TiSi$_3$C$_4$ (space group #38) was studied in GFN1-xTB (tight binding), where its lowest q = 0 optical phonon frequency ν$_{opt}$ (minus sign if imaginary) equals 161.7 cm⁻¹.
ZnHg3STeSe2 (space group Amm2) was studied in Stillinger-Weber (force field), where its G$_{Hill}$ equals 20.00 GPa, its aggregate Young's modulus Y (VRH) equals 53.77 GPa, its polycrystalline Poisson's ratio ν (Hill average) equals 0.344, its polycrystalline longitudinal sound velocity equals 3.337 km/s, its speed of sound (shear waves, polycrystal) equals 1.627 km/s and its elastic Debye temperature θ$_D$ equals 181.3 K.
Ta$_2$Se$_5$ (space group #59) (biaxially strained by -2% in the (001) plane) was studied in PET-MAD-S 1.6+D3(BJ) (machine-learned potential), where its volume per atom equals 31.5 A^3/atom.
SnAg$_2$SbBi$_2$ (space group #8) was studied in PET-MAD-S 1.6 (machine-learned potential) (remark: doubtful: it relaxed to a cell whose proportions differ from the given one's by over 8%), where its G$_{Hill}$ equals 6.50 GPa, its aggregate Young's modulus Y (VRH) equals 18.86 GPa, its polycrystalline Poisson's ratio ν (Hill average) equals 0.450, its polycrystalline longitudinal sound velocity equals 2.870 km/s, its speed of sound (shear waves, polycrystal) equals 0.862 km/s and its elastic Debye temperature θ$_D$ equals 96.73 K.
Al$_3$Cu$_3$SiSe$_8$ (space group #81) was studied in HSE06, where its volume per atom equals 22.6 A^3/atom.
Within PBEsol, Pt$_3$Cr (space group #194) is found to have a volume per atom of 14.4 A^3/atom. As measured, Pt3Cr (Pm-3m) has a volume of 14.52 Å³/atom (diffraction).
Within LDA (VWN), A15 Nb3Ge (space group Pm-3n) is found to have a density of states N(E) averaged over approximately E$_F$ ± 0.2 eV of 1.453 states/eV per atom.
Within HSE06, SnHgAs$_2$ (space group #8) (remark: doubtful: it includes the strain energy of another functional's geometry) is found to have an energy relative to the I$\bar{4}$2d ordering of 60.94 meV per atom.
ZnInPTe (space group R3m) was studied in N12, where its elastic constant C$_{13}$ equals 30.76 GPa, its elastic constant C$_{33}$ equals 109.6 GPa, its elastic constant C$_{44}$ equals 24.15 GPa, its polycrystalline Poisson's ratio ν (Hill average) equals 0.284, its polycrystalline longitudinal sound velocity equals 4.263 km/s and its speed of sound (shear waves, polycrystal) equals 2.341 km/s.
ZnAuPt$_2$Ba$_4$ (space group #187) was studied in sX-LDA, where its calculated band gap E$_g$ equals 0.00 eV.
Within HSE06, Ga$_2$In$_3$N$_5$ (space group #12) is found to have a calculated lowest direct band-gap energy E$_{dir}$ of 1.700 eV.
Within HSE06, CdPb$_3$Te$_4$ (space group #166) (biaxially strained by +1.2% in the (0001) plane) is found to have an electron effective mass of 0.14 mₑ.